Formula & Space group & Method & Volume [Å³/atom] & measured \\
\hline
PrFeSi$_2$ & Cmcm & PBE & 17.7 & volume 17.55 Å³/atom (diffraction) \\
La$_2$Ni$_9$Zn$_2$Al$_6$ & R$\bar{3}$m & r2SCAN & 14.2 & - \\
BaIn$_2$Te$_4$ & Cccm & PBE & 39.5 & - \\
Al$_{17}$Mo$_4$S$_{32}$ & P$\bar{4}$2m & r2SCAN & 20.2 & - \\
LiEuBeF5 & P3 & r2SCAN & 10.9 & - \\
Cs$_2$Ba$_3$SiCl$_4$ & Immm & HSEsol & 37.5 & - \\
Lu$_2$CI$_2$ & P$\bar{4}$m2 & r2SCAN+rVV10 & 26.6 & - \\
CeU$_2$O$_6$ & P$\bar{1}$ & r2SCAN+U & 13.7 & - \\
PbAlF$_5$ & Cmmm & r2SCAN+rVV10 & 12.6 & - \\
Sr$_3$Au$_2$Zn$_2$As$_4$ & P$\bar{3}$m1 & r2SCAN & 24.0 & - \\
Y2FeGe6 & Amm2 & r2SCAN & 19.6 & - \\
La$_9$Mn$_2$I$_8$ & P$\bar{3}$m1 & r2SCAN & 32.7 & - \\
Fe$_4$CrO$_8$ & R3m & r2SCAN+U & 10.9 & - \\
K4Cu3Cl8 & I4/mmm & r2SCAN+rVV10 & 26.3 & - \\
ZrNI & R$\bar{3}$m & r2SCAN+D3 & 21.1 & - \\
BaSn(AsO$_4$)$_2$ & P321 & r2SCAN & 15.3 & - \\
ordered K$_{0.5}$Na$_{0.5}$Po & P6$_3$/mmc & r2SCAN+rVV10 & 39.5 & - \\
Bi4Te3S3 & R3m & r2SCAN+D4 & 30.6 & - \\
GdOs2Si2 & I4/mmm & r2SCAN & 16.9 & - \\
Ca4PdO6 & R-3c & r2SCAN & 12.6 & - \\
MnF2 & Fm-3m & HSE06+D3 & 11.3 & MnF2 (P42/mnm): volume 13.10 Å³/atom (diffraction) \\
MoMn$_2$Al$_2$Si$_4$ & C222 & r2SCAN & 12.5 & - \\
Li2IrCuZn2 & P3m1 & r2SCAN & 13.1 & - \\
KCuNiF6 & P4/nmm & r2SCAN & 12.8 & - \\